[Boltzmann equation in r²SCAN] ordered In0.2Ga0.8N [I-4m2], temperature: 300: mean lattice thermal conductivity in r2SCAN at 300 K = 90.9 W/(m K), lattice thermal conductivity in its worst direction at 300 K by the Boltzmann equation in r2SCAN = 57.20 W/(m K), ratio of the best direction's lattice thermal conductivity to the worst's at 300 K by the Boltzmann equation in r2SCAN = 1.88, mean width of the phonons, as a share of their frequency, at 300 K by the Boltzmann equation in r2SCAN = 0.20 %, share of the lattice thermal conductivity that is tunnelling between modes at 300 K by the Boltzmann equation in r2SCAN = 0.00 % [expt.: In0.2Ga0.8N (alloy, P63mc): thermal conductivity = 4.7 W/(m K) (film, doped, 125 nm, along c, 295 K, time-domain thermoreflectance)]
[Boltzmann equation in r²SCAN] CsRbAl6Ge2Sb4 [Pm], temperature: 300: mean lattice thermal conductivity in r2SCAN at 300 K = 1.05 W/(m K), lattice thermal conductivity in its worst direction at 300 K by the Boltzmann equation in r2SCAN = 0.98 W/(m K), ratio of the best direction's lattice thermal conductivity to the worst's at 300 K by the Boltzmann equation in r2SCAN = 1.15, mean width of the phonons, as a share of their frequency, at 300 K by the Boltzmann equation in r2SCAN = 3.12 %, share of the lattice thermal conductivity that is tunnelling between modes at 300 K by the Boltzmann equation in r2SCAN = 11.19 %
[Boltzmann equation in r²SCAN] WO2 [P21], temperature: 300: mean lattice thermal conductivity in r2SCAN at 300 K = 28.9 W/(m K), lattice thermal conductivity in its worst direction at 300 K by the Boltzmann equation in r2SCAN = 24.26 W/(m K), ratio of the best direction's lattice thermal conductivity to the worst's at 300 K by the Boltzmann equation in r2SCAN = 1.40, mean width of the phonons, as a share of their frequency, at 300 K by the Boltzmann equation in r2SCAN = 0.53 %, share of the lattice thermal conductivity that is tunnelling between modes at 300 K by the Boltzmann equation in r2SCAN = 0.50 %
[Boltzmann equation in r²SCAN] Cs2Al2OSe3 [P-1], temperature: 300: mean lattice thermal conductivity in r2SCAN at 300 K = 0.41 W/(m K), lattice thermal conductivity in its worst direction at 300 K by the Boltzmann equation in r2SCAN = 0.19 W/(m K), ratio of the best direction's lattice thermal conductivity to the worst's at 300 K by the Boltzmann equation in r2SCAN = 4.28, mean width of the phonons, as a share of their frequency, at 300 K by the Boltzmann equation in r2SCAN = 6.10 %, share of the lattice thermal conductivity that is tunnelling between modes at 300 K by the Boltzmann equation in r2SCAN = 32.00 %
[Boltzmann equation in r²SCAN] ScOF [P21/m], temperature: 300: mean lattice thermal conductivity in r2SCAN at 300 K = 11.1 W/(m K), lattice thermal conductivity in its worst direction at 300 K by the Boltzmann equation in r2SCAN = 10.15 W/(m K), ratio of the best direction's lattice thermal conductivity to the worst's at 300 K by the Boltzmann equation in r2SCAN = 1.16, mean width of the phonons, as a share of their frequency, at 300 K by the Boltzmann equation in r2SCAN = 2.44 %, share of the lattice thermal conductivity that is tunnelling between modes at 300 K by the Boltzmann equation in r2SCAN = 3.53 %
[Boltzmann equation in r²SCAN] Pd2SeI2 [P41212], temperature: 300: mean lattice thermal conductivity in r2SCAN at 300 K = 0.66 W/(m K), lattice thermal conductivity in its worst direction at 300 K by the Boltzmann equation in r2SCAN = 0.63 W/(m K), ratio of the best direction's lattice thermal conductivity to the worst's at 300 K by the Boltzmann equation in r2SCAN = 1.14, mean width of the phonons, as a share of their frequency, at 300 K by the Boltzmann equation in r2SCAN = 4.39 %, share of the lattice thermal conductivity that is tunnelling between modes at 300 K by the Boltzmann equation in r2SCAN = 21.30 %
[Boltzmann equation in r²SCAN] CsAcSiO4 [P212121], temperature: 300: mean lattice thermal conductivity in r2SCAN at 300 K = 1.23 W/(m K), lattice thermal conductivity in its worst direction at 300 K by the Boltzmann equation in r2SCAN = 1.15 W/(m K), ratio of the best direction's lattice thermal conductivity to the worst's at 300 K by the Boltzmann equation in r2SCAN = 1.15, mean width of the phonons, as a share of their frequency, at 300 K by the Boltzmann equation in r2SCAN = 2.70 %, share of the lattice thermal conductivity that is tunnelling between modes at 300 K by the Boltzmann equation in r2SCAN = 20.00 %
[Boltzmann equation in r²SCAN] Be2Al2O5 [Cm], temperature: 300: mean lattice thermal conductivity in r2SCAN at 300 K = 30.1 W/(m K), lattice thermal conductivity in its worst direction at 300 K by the Boltzmann equation in r2SCAN = 15.60 W/(m K), ratio of the best direction's lattice thermal conductivity to the worst's at 300 K by the Boltzmann equation in r2SCAN = 2.67, mean width of the phonons, as a share of their frequency, at 300 K by the Boltzmann equation in r2SCAN = 1.00 %, share of the lattice thermal conductivity that is tunnelling between modes at 300 K by the Boltzmann equation in r2SCAN = 1.00 %
[Boltzmann equation in r²SCAN] YAlO3 [P63cm], temperature: 300: mean lattice thermal conductivity in r2SCAN at 300 K = 9.3 W/(m K), lattice thermal conductivity in its worst direction at 300 K by the Boltzmann equation in r2SCAN = 8.28 W/(m K), ratio of the best direction's lattice thermal conductivity to the worst's at 300 K by the Boltzmann equation in r2SCAN = 1.39, mean width of the phonons, as a share of their frequency, at 300 K by the Boltzmann equation in r2SCAN = 2.57 %, share of the lattice thermal conductivity that is tunnelling between modes at 300 K by the Boltzmann equation in r2SCAN = 8.69 % [expt.: YAlO3 (orthorhombic, Pnma): thermal conductivity = 11 W/(m K) (single crystal, 300 K, undoped)]
[Boltzmann equation in r²SCAN] ordered Mg0.25Zn0.75Se [P-43m], temperature: 300: mean lattice thermal conductivity in r2SCAN at 300 K = 13.2 W/(m K), lattice thermal conductivity in its worst direction at 300 K by the Boltzmann equation in r2SCAN = 13.23 W/(m K), ratio of the best direction's lattice thermal conductivity to the worst's at 300 K by the Boltzmann equation in r2SCAN = 1.00, mean width of the phonons, as a share of their frequency, at 300 K by the Boltzmann equation in r2SCAN = 0.78 %, share of the lattice thermal conductivity that is tunnelling between modes at 300 K by the Boltzmann equation in r2SCAN = 1.57 %
[Boltzmann equation in r²SCAN] GaGe2Si4As [R3m], temperature: 300: mean lattice thermal conductivity in r2SCAN at 300 K = 51.6 W/(m K), lattice thermal conductivity in its worst direction at 300 K by the Boltzmann equation in r2SCAN = 35.73 W/(m K), ratio of the best direction's lattice thermal conductivity to the worst's at 300 K by the Boltzmann equation in r2SCAN = 1.67, mean width of the phonons, as a share of their frequency, at 300 K by the Boltzmann equation in r2SCAN = 0.28 %, share of the lattice thermal conductivity that is tunnelling between modes at 300 K by the Boltzmann equation in r2SCAN = 0.44 %
[Boltzmann equation in r²SCAN] AlTa3S6 [P6322], temperature: 300 (remark: without scattering by electrons): mean lattice thermal conductivity in r2SCAN at 300 K = 18.2 W/(m K), lattice thermal conductivity in its worst direction at 300 K by the Boltzmann equation in r2SCAN = 7.34 W/(m K), ratio of the best direction's lattice thermal conductivity to the worst's at 300 K by the Boltzmann equation in r2SCAN = 3.21
[Boltzmann equation in r²SCAN] YPaO4 [P4/mmm], temperature: 300: mean lattice thermal conductivity in r2SCAN at 300 K = 11.8 W/(m K), lattice thermal conductivity in its worst direction at 300 K by the Boltzmann equation in r2SCAN = 10.13 W/(m K), ratio of the best direction's lattice thermal conductivity to the worst's at 300 K by the Boltzmann equation in r2SCAN = 1.24, mean width of the phonons, as a share of their frequency, at 300 K by the Boltzmann equation in r2SCAN = 2.48 %, share of the lattice thermal conductivity that is tunnelling between modes at 300 K by the Boltzmann equation in r2SCAN = 4.41 %
[Boltzmann equation in r²SCAN] GaAl4As5 [P3m1], temperature: 300: mean lattice thermal conductivity in r2SCAN at 300 K = 46.1 W/(m K), lattice thermal conductivity in its worst direction at 300 K by the Boltzmann equation in r2SCAN = 29.08 W/(m K), ratio of the best direction's lattice thermal conductivity to the worst's at 300 K by the Boltzmann equation in r2SCAN = 1.88, mean width of the phonons, as a share of their frequency, at 300 K by the Boltzmann equation in r2SCAN = 0.30 %, share of the lattice thermal conductivity that is tunnelling between modes at 300 K by the Boltzmann equation in r2SCAN = 0.17 %
[Boltzmann equation in r²SCAN] ScTa3S6 [P6322], temperature: 300: mean lattice thermal conductivity in r2SCAN at 300 K = 22.1 W/(m K), lattice thermal conductivity in its worst direction at 300 K by the Boltzmann equation in r2SCAN = 8.43 W/(m K), ratio of the best direction's lattice thermal conductivity to the worst's at 300 K by the Boltzmann equation in r2SCAN = 3.43, mean width of the phonons, as a share of their frequency, at 300 K by the Boltzmann equation in r2SCAN = 0.40 %, share of the lattice thermal conductivity that is tunnelling between modes at 300 K by the Boltzmann equation in r2SCAN = 0.61 %
[Boltzmann equation in r²SCAN] CuZn2GaS4 [I-4], temperature: 300: mean lattice thermal conductivity in r2SCAN at 300 K = 15.6 W/(m K), lattice thermal conductivity in its worst direction at 300 K by the Boltzmann equation in r2SCAN = 15.53 W/(m K), ratio of the best direction's lattice thermal conductivity to the worst's at 300 K by the Boltzmann equation in r2SCAN = 1.02, mean width of the phonons, as a share of their frequency, at 300 K by the Boltzmann equation in r2SCAN = 2.12 %, share of the lattice thermal conductivity that is tunnelling between modes at 300 K by the Boltzmann equation in r2SCAN = 1.01 %
[Boltzmann equation in r²SCAN] La2MgHfO6 [P21/c], temperature: 300: mean lattice thermal conductivity in r2SCAN at 300 K = 4 W/(m K), lattice thermal conductivity in its worst direction at 300 K by the Boltzmann equation in r2SCAN = 3.59 W/(m K), ratio of the best direction's lattice thermal conductivity to the worst's at 300 K by the Boltzmann equation in r2SCAN = 1.21, mean width of the phonons, as a share of their frequency, at 300 K by the Boltzmann equation in r2SCAN = 2.62 %, share of the lattice thermal conductivity that is tunnelling between modes at 300 K by the Boltzmann equation in r2SCAN = 10.31 %
[Boltzmann equation in r²SCAN] Be2PN3 [Cmc21], temperature: 300: mean lattice thermal conductivity in r2SCAN at 300 K = 115.0 W/(m K), lattice thermal conductivity in its worst direction at 300 K by the Boltzmann equation in r2SCAN = 96.56 W/(m K), ratio of the best direction's lattice thermal conductivity to the worst's at 300 K by the Boltzmann equation in r2SCAN = 1.42, mean width of the phonons, as a share of their frequency, at 300 K by the Boltzmann equation in r2SCAN = 0.20 %, share of the lattice thermal conductivity that is tunnelling between modes at 300 K by the Boltzmann equation in r2SCAN = 0.17 %
[Boltzmann equation in r²SCAN] ZnGa2GeN4 [I-4], temperature: 300: mean lattice thermal conductivity in r2SCAN at 300 K = 87.2 W/(m K), lattice thermal conductivity in its worst direction at 300 K by the Boltzmann equation in r2SCAN = 85.82 W/(m K), ratio of the best direction's lattice thermal conductivity to the worst's at 300 K by the Boltzmann equation in r2SCAN = 1.02, mean width of the phonons, as a share of their frequency, at 300 K by the Boltzmann equation in r2SCAN = 0.32 %, share of the lattice thermal conductivity that is tunnelling between modes at 300 K by the Boltzmann equation in r2SCAN = 0.14 %
[Boltzmann equation in r²SCAN] Cs2Se2S [Pmn21], temperature: 300: mean lattice thermal conductivity in r2SCAN at 300 K = 0.41 W/(m K), lattice thermal conductivity in its worst direction at 300 K by the Boltzmann equation in r2SCAN = 0.37 W/(m K), ratio of the best direction's lattice thermal conductivity to the worst's at 300 K by the Boltzmann equation in r2SCAN = 1.20, mean width of the phonons, as a share of their frequency, at 300 K by the Boltzmann equation in r2SCAN = 6.20 %, share of the lattice thermal conductivity that is tunnelling between modes at 300 K by the Boltzmann equation in r2SCAN = 27.00 %
[Boltzmann equation in r²SCAN] MgGeP2 [P-4m2], temperature: 300: mean lattice thermal conductivity in r2SCAN at 300 K = 30.7 W/(m K), lattice thermal conductivity in its worst direction at 300 K by the Boltzmann equation in r2SCAN = 22.56 W/(m K), ratio of the best direction's lattice thermal conductivity to the worst's at 300 K by the Boltzmann equation in r2SCAN = 1.54, mean width of the phonons, as a share of their frequency, at 300 K by the Boltzmann equation in r2SCAN = 0.67 %, share of the lattice thermal conductivity that is tunnelling between modes at 300 K by the Boltzmann equation in r2SCAN = 0.24 %
[Boltzmann equation in r²SCAN] NiPtO3 [R3c], temperature: 300 (remark: without scattering by spins): mean lattice thermal conductivity in r2SCAN at 300 K = 41.0 W/(m K), lattice thermal conductivity in its worst direction at 300 K by the Boltzmann equation in r2SCAN = 39.18 W/(m K), ratio of the best direction's lattice thermal conductivity to the worst's at 300 K by the Boltzmann equation in r2SCAN = 1.14
[Boltzmann equation in r²SCAN] 3C-GeC, temperature: 300: mean lattice thermal conductivity in r2SCAN at 300 K = 286.8 W/(m K), lattice thermal conductivity in its worst direction at 300 K by the Boltzmann equation in r2SCAN = 286.77 W/(m K), ratio of the best direction's lattice thermal conductivity to the worst's at 300 K by the Boltzmann equation in r2SCAN = 1.00, mean width of the phonons, as a share of their frequency, at 300 K by the Boltzmann equation in r2SCAN = 0.06 %, share of the lattice thermal conductivity that is tunnelling between modes at 300 K by the Boltzmann equation in r2SCAN = 0.63 %
[Boltzmann equation in r²SCAN] MgZnS2 [P-4m2], temperature: 300: mean lattice thermal conductivity in r2SCAN at 300 K = 17.6 W/(m K), lattice thermal conductivity in its worst direction at 300 K by the Boltzmann equation in r2SCAN = 15.11 W/(m K), ratio of the best direction's lattice thermal conductivity to the worst's at 300 K by the Boltzmann equation in r2SCAN = 1.25, mean width of the phonons, as a share of their frequency, at 300 K by the Boltzmann equation in r2SCAN = 0.96 %, share of the lattice thermal conductivity that is tunnelling between modes at 300 K by the Boltzmann equation in r2SCAN = 0.52 %
[Boltzmann equation in r²SCAN] GaRh3O6 [R3], temperature: 300: mean lattice thermal conductivity in r2SCAN at 300 K = 30.8 W/(m K), lattice thermal conductivity in its worst direction at 300 K by the Boltzmann equation in r2SCAN = 29.47 W/(m K), ratio of the best direction's lattice thermal conductivity to the worst's at 300 K by the Boltzmann equation in r2SCAN = 1.07, mean width of the phonons, as a share of their frequency, at 300 K by the Boltzmann equation in r2SCAN = 0.70 %, share of the lattice thermal conductivity that is tunnelling between modes at 300 K by the Boltzmann equation in r2SCAN = 1.00 %
[Boltzmann equation in r²SCAN] RbNaCaI3Br [Pnma], temperature: 300: mean lattice thermal conductivity in r2SCAN at 300 K = 0.38 W/(m K), lattice thermal conductivity in its worst direction at 300 K by the Boltzmann equation in r2SCAN = 0.21 W/(m K), ratio of the best direction's lattice thermal conductivity to the worst's at 300 K by the Boltzmann equation in r2SCAN = 3.02, mean width of the phonons, as a share of their frequency, at 300 K by the Boltzmann equation in r2SCAN = 6.50 %, share of the lattice thermal conductivity that is tunnelling between modes at 300 K by the Boltzmann equation in r2SCAN = 31.00 %
[Boltzmann equation in r²SCAN] MgCoCrS4 [Imma], temperature: 300 (remark: without scattering by spins): mean lattice thermal conductivity in r2SCAN at 300 K = 19.7 W/(m K), lattice thermal conductivity in its worst direction at 300 K by the Boltzmann equation in r2SCAN = 19.18 W/(m K), ratio of the best direction's lattice thermal conductivity to the worst's at 300 K by the Boltzmann equation in r2SCAN = 1.04
[Boltzmann equation in r²SCAN] Li2Si3O7 [Cmc21], temperature: 300: mean lattice thermal conductivity in r2SCAN at 300 K = 3.6 W/(m K), lattice thermal conductivity in its worst direction at 300 K by the Boltzmann equation in r2SCAN = 3.14 W/(m K), ratio of the best direction's lattice thermal conductivity to the worst's at 300 K by the Boltzmann equation in r2SCAN = 1.44, mean width of the phonons, as a share of their frequency, at 300 K by the Boltzmann equation in r2SCAN = 3.30 %, share of the lattice thermal conductivity that is tunnelling between modes at 300 K by the Boltzmann equation in r2SCAN = 18.00 %
[Boltzmann equation in r²SCAN] LiBe2BO4 [I-4], temperature: 300: mean lattice thermal conductivity in r2SCAN at 300 K = 93.7 W/(m K), lattice thermal conductivity in its worst direction at 300 K by the Boltzmann equation in r2SCAN = 87.69 W/(m K), ratio of the best direction's lattice thermal conductivity to the worst's at 300 K by the Boltzmann equation in r2SCAN = 1.10, mean width of the phonons, as a share of their frequency, at 300 K by the Boltzmann equation in r2SCAN = 0.30 %, share of the lattice thermal conductivity that is tunnelling between modes at 300 K by the Boltzmann equation in r2SCAN = 0.24 %
[Boltzmann equation in r²SCAN] HfSnO4 [P-421m], temperature: 300: mean lattice thermal conductivity in r2SCAN at 300 K = 21.0 W/(m K), lattice thermal conductivity in its worst direction at 300 K by the Boltzmann equation in r2SCAN = 18.75 W/(m K), ratio of the best direction's lattice thermal conductivity to the worst's at 300 K by the Boltzmann equation in r2SCAN = 1.36, mean width of the phonons, as a share of their frequency, at 300 K by the Boltzmann equation in r2SCAN = 1.15 %, share of the lattice thermal conductivity that is tunnelling between modes at 300 K by the Boltzmann equation in r2SCAN = 1.36 %
[Boltzmann equation in r²SCAN] Cs4BiZnInTe3 [Pma2], temperature: 300: mean lattice thermal conductivity in r2SCAN at 300 K = 0.40 W/(m K), lattice thermal conductivity in its worst direction at 300 K by the Boltzmann equation in r2SCAN = 0.24 W/(m K), ratio of the best direction's lattice thermal conductivity to the worst's at 300 K by the Boltzmann equation in r2SCAN = 2.80, mean width of the phonons, as a share of their frequency, at 300 K by the Boltzmann equation in r2SCAN = 4.36 %, share of the lattice thermal conductivity that is tunnelling between modes at 300 K by the Boltzmann equation in r2SCAN = 19.77 %
[Boltzmann equation in r²SCAN] ZnPtTeO6 [P42nm], temperature: 300: mean lattice thermal conductivity in r2SCAN at 300 K = 17.5 W/(m K), lattice thermal conductivity in its worst direction at 300 K by the Boltzmann equation in r2SCAN = 16.32 W/(m K), ratio of the best direction's lattice thermal conductivity to the worst's at 300 K by the Boltzmann equation in r2SCAN = 1.21, mean width of the phonons, as a share of their frequency, at 300 K by the Boltzmann equation in r2SCAN = 0.86 %, share of the lattice thermal conductivity that is tunnelling between modes at 300 K by the Boltzmann equation in r2SCAN = 1.95 %